Simulation summary

At the PET-MAD-S 1.6 (machine-learned potential) level, rhombohedral Al2PAs (space group R3m) (ε_biax = +2.4% in the (0001) plane, all other strains zero) (remark: without LO-TO splitting) shows a highest optical phonon frequency at Γ of 397 cm-1.
At the MACE-MPA-0 (machine-learned potential) level, rhombohedral SnZnSe2 (space group R-3m) shows a bulk modulus B of 57 GPa.
According to PBE, hexagonal Nb4TaC2N3 (space group P-6m2) has a D(E) averaged from about 0.2 eV below to about 0.2 eV above E_F of 0.423 states/eV per atom.
According to SevenNet-0 (machine-learned potential), tetragonal BaSrRu2O6 (space group P4/mmm) (-1% axial strain in the [110] direction) has an atomic volume of 13.0 Å^3/atom.
Measurements on CaO (Fm-3m) find a band gap of 7.0 eV. According to GW (G₀W₀@LDA), rock-salt CaO (space group Fm-3m) has a computed electronic band gap of 6.17 eV.
According to r²SCAN+D3(BJ), cubic KLaHf2O6 (space group Fm-3m) has an atomic volume of 13.8 Å^3/atom.
Experimentally, HfSiO4 (I41/amd) has a volume of 10.73 Å³/atom (diffraction). According to SevenNet-l3i5+D3(BJ) (machine-learned potential), HfSiO4 (space group Cmmm) has an atomic volume of 10.2 Å^3/atom.
At the rev-vdW-DF2 level, Pb3SnO4 (space group Pm) (+2% biaxial strain in the (001) plane, other dimensions held) shows a mean NN distance of 2.214 Å, a distance from oxygen to the closest atom in its first coordination shell of 2.106 Å and a maximum first-shell bond length around oxygen of 2.515 Å.